DFT results

Calculations on Ti3Rh2NiGaAl2 in Amm2 with SOGGA11 yield a D(E) averaged from about 0.4 eV below to about 0.4 eV above E_F of 0.543 states/eV per atom.
Calculations on rhombohedral Ag₆AsO₆P in R3 with r2SCAN yield a direction-averaged hole mass m_h (harmonic mean) of 0.838 m₀ and an excess enthalpy over a mechanical mixture of R3c Ag₃AsO₃ and R3c Ag₃PO₃ of 7.134 meV atom⁻¹.
Calculations on the (11-20) surface of HgMgTe2 in R3m (9.2 Å film) with r2SCAN yield an average nearest-neighbor distance of 2.762 Å, a slab thickness d between the centres of the outermost atoms of 7.554 Å and a shortest interatomic contact of 2.743 Å.
Calculations on orthorhombic GeHfIr (100) in Pnma (6.5 Å thick) with BEEF-vdW yield a calculated VBM–CBM gap of 0.00 eV. Measurements on bulk GeHfIr (Pnma) find a band gap of 0 eV (a metal, no gap).
Calculations on the (110) surface of Sc2InAlN4 in P4mm (4.5 Å film) with HISS yield a calculated smallest valence-to-conduction band gap at the same k-point of 3.057 eV.
Calculations on nitrogen-site phosphorus (next to 6 Hf) in rhombohedral CHf₃N₂Zr in R3m (1/8 substitution) with r2SCAN (remark: doubtful) yield a ΔE_sub of 2.44 eV.
With PBEsol, we obtain for a neutral hafnium antisite on the platinum site (site 2 of 3) in tetragonal Ca₂Ga₃HfPt₄ in P-4m2 (vs. pure elements, 30 atoms/cell) a defect formation enthalpy ΔH_f of 1.68 eV.
Calculations on orthorhombic OSiZr₃ (100) in Cmcm (5.2 Å thick) with r2SCAN yield an average nearest-neighbor distance of 2.315 Å, a slab thickness d between the centres of the outermost atoms of 3.885 Å and a shortest interatomic contact of 2.175 Å.
With PBEsol, we obtain for a neutral vacant aluminum site (next to 8 Ru) in tetragonal Al₃B₂Ru₄ in P4/mmm (vs. pure elements, 36 atoms/cell) (remark: doubtful) a defect formation enthalpy ΔH_f of 3.62 eV.
Calculations on rhombohedral HgO₃Pb in R-3 with LDA (remark: doubtful: it includes the strain energy of another functional's geometry) yield a ΔH_f of -0.88 eV/atom.
Calculations on rhombohedral AgAlSe₂ (11-20) in R-3m (3.7 Å thick) with PBEsol yield a calculated VBM–CBM gap of 2.20 eV. In experiments on bulk AgAlSe2 (I-42d), the band gap is 2.7 eV (powder, diffuse reflectance).
Calculations on tetragonal AgAuH₆Rb₂ in I4/mmm with PBEsol yield a c13 of 12.95 GPa, a c33 of 30.09 GPa, a c44 of 14.73 GPa, a VRH Poisson's ratio of 0.222, a v_L (polycrystal) of 2.514 km s⁻¹ and a transverse elastic wave velocity in the polycrystal of 1.502 km s⁻¹.
With r2SCAN, we obtain for a neutral vacant rubidium site (11-fold site) in triclinic CuO₇Rb₄Si₂ in P-1 (calculated in a cell of 28 atoms) a mean outward relaxation of the nearest neighbours around the defect of 0.077 Å and a max. displacement of host atoms of 0.301 Å.
Calculations on a neutral native titanium interstitial in hexagonal CSeTiZr in P6₃mc (calculated in a cell of 32 atoms) with MS0 yield a D(E) averaged from about 0.4 eV below to about 0.4 eV above E_F of 0.352 states/eV per atom.
Calculations on a neutral antimony antisite on the gallium site in monoclinic Al₅As₃GaSb₃ in Pm (calculated in a cell of 48 atoms) with AM05 yield a calculated occupied-unoccupied gap of 0.137 eV.
Calculations on Co substituting for Mg (site 1 of 2) in Mg3Sc4Se8 in C2/m (1 in 6) with PBEsol yield a lattice parameter a of 10.83 Å, a unit-cell parameter b of 10.76 Å, a c-axis lattice parameter of 7.620 Å, a ⟨d⟩ from the doped site to its 6 NNs of 2.449 Å and a change in average atomic volume of 0.946 %.
With r2SCAN, we obtain for germanium-site aluminum in tetragonal CaGe₂Pd₅Y in P4/mmm (1/8 substitution) a lattice parameter a of 4.243 Å, a c-axis lattice parameter of 8.898 Å, a ⟨d⟩ from the doped site to its 5 NNs of 2.419 Å and a change in average atomic volume of 0.197 %.
Calculations on tetragonal Au₃Pd₄Sn (100) in I4/mmm (6.3 Å thick) with rev-vdW-DF2 yield a vacuum work function of 5.19 eV.
Calculations on rhombohedral CZr₃ in R-3m with r2SCAN yield a D(E) averaged from about 0.2 eV below to about 0.2 eV above E_F of 0.970 states/eV per atom and an average v_F of 2.776 10⁵ m/s.
Calculations on rhombohedral AsCdSbSn in R3m with PBEsol yield a D(E) averaged from about 0.2 eV below to about 0.2 eV above E_F of 0.082 states/eV per atom, a polycrystalline shear modulus in the Voigt-Reuss-Hill approximation of 16.88 GPa, an E_Hill of 45.03 GPa, a c11 of 79.29 GPa, a c12 of 41.20 GPa and a c13 of 23.92 GPa.
With vdW-DF-C09, we obtain for rhodium-site platinum (next to 1 P) in tetragonal AsNi₂PRh₂ in P4mm (1/8 substitution) (remark: doubtful: it includes the strain energy of another functional's geometry) a ΔE_sub of 0.79 eV.
Calculations on YScCu2 in P4/mmm with r2SCAN yield a D(E) averaged from about 0.2 eV below to about 0.2 eV above E_F of 0.583 states/eV per atom and an average v_F of 4.855 10⁵ m/s.
Calculations on TaFeSi in Pnma with PBEsol yield a D(E) averaged from about 0.4 eV below to about 0.4 eV above E_F of 0.732 states/eV per atom.
Calculations on nitrogen-site phosphorus (next to 3 Sc and 3 Ti) in triclinic N₃Sc₂Ti₂ in P-1 (1/15 substitution) with PBEsol yield a D(E) averaged from about 0.4 eV below to about 0.4 eV above E_F of 0.411 states/eV per atom.
With LDA, we obtain for a neutral vacant carbon site (next to 3 Nb and 3 Ta) in triclinic C₆Nb₂Ta₃Ti in P-1 (vs. pure elements, 24 atoms/cell) (remark: doubtful: it includes the strain energy of another functional's geometry) a defect formation enthalpy ΔH_f of 0.68 eV.
With SG4, we obtain for hexagonal AlSr₂Zn₃ in P-6m2 a ΔH_f of -0.16 eV/atom.
With optB88-vdW, we obtain for orthorhombic CoTi in Cmcm a D(E) averaged from about 0.4 eV below to about 0.4 eV above E_F of 0.758 states/eV per atom.
Calculations on Al substituting for Ga in alpha-AgGaO2 in R-3m (1 in 13) with r2SCAN yield a lattice parameter a of 2.976 Å, a c-axis lattice parameter of 18.61 Å, a ⟨d⟩ from the doped site to its 6 NNs of 1.929 Å and a change in average atomic volume of -0.619 %.
With HSE06, we obtain for Ge substituting for As in Ga4P3As in P2221 (1 in 4) a calculated widest band gap in the vicinity of the Fermi level of 1.710 eV and a calculated occupied-unoccupied gap of 0.000 eV. Experimentally, GaP0.75As0.25 (alloy, F-43m) has a band gap of 2.12 eV (300 K, indirect, single-crystal epitaxial film, optical measurement).
Calculations on monoclinic Ag₂In₂STe₃ in C2 with vdW-DF2 yield a ΔH_f of -0.33 eV/atom.
Calculations on Mg2HfGa5 in P-1 with r2SCAN yield a lattice parameter a of 4.008 Å, a unit-cell parameter b of 4.008 Å and a c-axis lattice parameter of 9.067 Å.
With optB88-vdW, we obtain for manganese-site molybdenum in tetragonal B₂Hf₂Mn in P4/mbm (1/6 substitution) a D(E) averaged from about 0.4 eV below to about 0.4 eV above E_F of 0.445 states/eV per atom.